First-principles data

crystal; symmetry; system; theory; remark; volume per atom [Å³ per atom]; experiment
NiPd2In; F-43m; at 2 GPa; PBEsol; -; 14.6; -
NbNBr; Pmn21, orthorhombic; -; r2SCAN+D3(BJ); -; 21.3; -
GaAl2Cl9; P-3m1, trigonal; -; PET-MAD-S 1.6 (machine-learned potential); -; 25.6; -
Pb2CdH6; I4/mmm; -; r²SCAN; -; 12.7; -
Pb2HfTiO6; I4/m, tetragonal; +3% [100] uniaxial strain; MACE-MPA-0 (machine-learned potential); -; 13.5; -
Si2GeO6; C222, orthorhombic; -; PET-OMAD-S+D3(BJ) (machine-learned potential); -; 14.5; -
CoFe2O4; F-43m, cubic; -; MACE-MPA-0 (machine-learned potential); -; 11.4; -
Ag2MnN2; P-3m1, trigonal; -; r²SCAN; -; 11.9; -
RuNiAl2; P4/mmm, tetragonal; -0.8% [001] uniaxial strain; RPBE; -; 13.1; -
SnSi4C5; R3m; -0.75% biaxial strain in the (10-10) plane; GFN1-xTB (tight binding); -; 11.5; -
TaNbO5; I4mm, tetragonal; pressurized to 6 GPa; PBE; -; 18.4; -
SrZn2Ge2; I4/mmm, tetragonal; pressurized to 1 GPa; MACE-MPA-0 (machine-learned potential); -; 20.5; -
cubic perovskite SrTiO3; -; (110)-plane biaxial strain: +2.4%; PBE; -; 12.7; unstrained SrTiO3 (Pm-3m): volume 11.91 Å³/atom (diffraction)
C15 ScAl2; Fd-3m, cubic; -; PET-OMAD-S (machine-learned potential); -; 17.8; -
δ-MoN; P63mc, hexagonal; (0001)-plane biaxial strain: -1.5%; PET-OMAD-S (machine-learned potential); -; 9.6; unstrained MoN (P63mc): volume 10.01 Å³/atom (diffraction)
ZrNbSiGe; Pmm2, orthorhombic; -; LDA; -; 16.7; -
TiPt2Se4Te2; C2/m, monoclinic; -; PET-OMat-S (machine-learned potential); doubtful: it relaxed to a cell whose proportions differ from the given one's by over 8%; 28.8; -
Zn3Ag5; Pm; -; PBE; -; 16.5; -
Ga4P3N; Cm, monoclinic; (010)-plane biaxial strain: +2.4%; GFN1-xTB (tight binding); -; 20.9; -
BaSrTi2O6; Amm2, orthorhombic; -3% [001] uniaxial strain; PBEsol; -; 12.1; -
ilmenite-type MnNiO3; R-3, rhombohedral; -; MACE-MPA-0+D3(BJ) (machine-learned potential); -; 9.9; -
NaLiMn4S8; F-43m; at 5 GPa; PBEsol; -; 16.3; -
Mo4Se7Te; Pm, monoclinic; (001)-plane biaxial strain: +3%; GFN1-xTB (tight binding); doubtful: it relaxed to a cell whose proportions differ from the given one's by over 8%; 21.2; -
Pb2Sn4Se3Te3; P2/m; -1.2% biaxial strain in the (001) plane; LDA; -; 28.1; -
SnReSe4; P3m1; at 2 GPa; rev-vdW-DF2; -; 22.4; -
Zr10Al6O; P-31m, trigonal; (11-20)-plane biaxial strain: -3.6%; PBE; -; 18.5; -
Ga2PAs; P-4m2, tetragonal; (100)-plane biaxial strain: +0.5%; r²SCAN; -; 21.6; -
SiGe7; P-43m, cubic; -; PET-MAD-S 1.6 (machine-learned potential); -; 22.5; -
PbFe2ZrO6; R3, rhombohedral; -; PBE; -; 12.3; -
Pt4GeSi3; P21, monoclinic; -; optB88-vdW; -; 16.2; -
NaLaTi2O6; Pmm2, orthorhombic; pressurized to 2.5 GPa; LDA; -; 11.1; -
WMoCuAl5; P4/mmm, tetragonal; (001)-plane biaxial strain: -1.6%; LDA; -; 13.7; -